Mn2Au in I4/mmm by r2SCAN -> volume 16 Å³/atom; vs lab value: volume = 15.76 Å³/atom (diffraction)
NiS5TiY in C2/m, #12 by r2SCAN+rVV10 -> volume 18 Å³/atom
Co2PdZn2 in P4/nmm, #129 by r2SCAN -> volume 13 Å³/atom
BaGdO in I4/mmm by r2SCAN -> volume 36 Å³/atom
I6InNiTl in P312, #149 by r2SCAN+U -> volume 40 Å³/atom
germanium disulfide (GeS2) in P6222, #180 by r2SCAN+rVV10 -> volume 29 Å³/atom; vs lab value: GeS2 (I-42d): volume = 22.88 Å³/atom (diffraction)
Li8Mn3O15Si4 in Cm, #8 by r2SCAN+U -> volume 11 Å³/atom
InVMoF6 in Ima2 by r2SCAN -> volume 18 Å³/atom
Bi2SiTa3 in C2, #5 by r2SCAN+rVV10 -> volume 23 Å³/atom
Cu5GaO3S in P-1, #2 by r2SCAN+rVV10 -> volume 13 Å³/atom
RhS4ScSr in P21/m, #11 by r2SCAN -> volume 22 Å³/atom
GaZrSbSe5 in C2/m, no spin by r2SCAN+rVV10 -> volume 26 Å³/atom
La2MoO6 in P-3m1, #164 by r2SCAN -> volume 12 Å³/atom; vs lab value: La2MoO6 (I-42m): volume = 14.85 Å³/atom (diffraction)
Zr3TaS8 in R-3m by r2SCAN+rVV10 -> volume 22 Å³/atom
Co3SiSn in Pmmm, #47 by r2SCAN -> volume 13 Å³/atom
MoCoPt2 in C2/m by r2SCAN -> volume 14 Å³/atom
Ag2F6Li in C2/c, #15 by r2SCAN -> volume 13 Å³/atom
MnO2Sr in Pna21, #33 by r2SCAN -> volume 16 Å³/atom
Cu4O5Pd in C2/c, #15 by HSE06 -> volume 11 Å³/atom
TaNb4Fe4P4 in I4/m by r2SCAN -> volume 14 Å³/atom
In2TeSe2 in I41md by r2SCAN+rVV10 -> volume 34 Å³/atom
YNbO4 in I41/amd by r2SCAN -> volume 15 Å³/atom; vs lab value: YNbO4 (C2/c): volume = 12.36 Å³/atom (diffraction)
Ti4O5 in I4/m by r2SCAN+U -> volume 11 Å³/atom
CaIrLa2O6 in C2/m, #12 by r2SCAN -> volume 15 Å³/atom
Be7C2N2 in P-4m2, #115 by r2SCAN+rVV10 -> volume 7 Å³/atom
Ga3S6Ti in P-31m, #162 by r2SCAN+rVV10 -> volume 21 Å³/atom
Co5Ni3 in Pm-3m, #221 by r2SCAN -> volume 11 Å³/atom
N4Sc2W in P21/c, #14 by r2SCAN -> volume 11 Å³/atom
In2MoO6 in Pbcn, #60 by r2SCAN -> volume 12 Å³/atom
Ba3P4Ru2 in Immm, #71 by r2SCAN -> volume 25 Å³/atom
C2Cr2GeMn4Si in Amm2, #38 by r2SCAN -> volume 12 Å³/atom
AsCFe2La in Cmcm, #63 by r2SCAN -> volume 16 Å³/atom